Computed values

At the r2SCAN+rVV10 level, a neutral Mn-on-Si antisite in MnFeSi2 (P4/mmm) (32-atom cell) (remark: doubtful: the cells may be in different spin or electronic states, so their differences needn't come from the stated change) shows a density of states within about 0.4 eV of the Fermi level of 0.434 states/eV per atom.
At the HSEsol level, the (10-10) surface of rhombohedral barium zirconate (BaZrO3) (R-3c) (3.4 Å thick) shows a calculated band gap of 4.99 eV. In experiments on bulk BaZrO3 (perovskite, Pm-3m), the band gap is 5.0 eV (powder, optical spectroscopy).
According to DFT (r2SCAN), Co7Pd4Ni5 (Pmm2) has a formation energy of 0.06 eV/atom.
At the r2SCAN+rVV10 level, tetragonal Hf5MoFe4 (P4/mmm) (remark: doubtful: it includes the strain energy of another functional's geometry) shows a formation energy of -0.09 eV/atom.
According to hybrid DFT (HSE06), bromine-site iodine (IBr) (site 2 of 2) in triclinic CaHBr2 (P-1) (1 of 16 replaced) (remark: doubtful: the cell may not be fully relaxed) has a lattice constant c of 10.29 Å and a change in volume per atom of 4.475 %.
At the DFT (LDA) level, the (110) surface of orthorhombic CaPtP (Pmc21) (11.5 Å thick) (remark: doubtful: it includes the strain energy of another functional's geometry) shows a surface energy of 1.43 J/m2.
According to DFT (r2SCAN), the neutral oxygen interstitial (O(i)) in monoclinic MgTa3Fe8 (Cm) (36-atom host supercell) has a largest shift of a host atom of 0.275 Å.
At the mBEEF level, a neutral magnesium-on-zinc antisite defect (MgZn) (site 2 of 2) in orthorhombic MgZn2O3 (Pmn21) (48 atoms per supercell, pure elements as reference) (remark: doubtful: it includes the strain energy of another functional's geometry) shows a formation energy of -2.59 eV.
At the DFT (r2SCAN) level, Nb substituting for V in SrVSi2O7 (P21/m) (1 in 4) shows a lattice constant a of 5.337 Å, a lattice constant b of 7.061 Å, a lattice constant c of 7.767 Å, a mean distance from the doped site to its nearest neighbour of 1.751 Å and a change in volume per atom of 0.881 %.
At the DFT-PBEsol level, the (010) surface of La2I5 (P21/m) (8.6 Å film) shows a surface energy of 0.31 J/m2.
At the DFT (r2SCAN) level, Zr substituting for Pd in L12 Pd3Sn (Pm-3m) (1 in 24) shows a lattice constant a of 4.029 Å, a mean distance from the doped site to its 12 nearest neighbours of 2.874 Å and a change in volume per atom of 1.526 %.
According to DFT-PBEsol, tetragonal MgPt5As (P4/mmm) has a density of states within about 0.4 eV of the Fermi level of 0.437 states/eV per atom.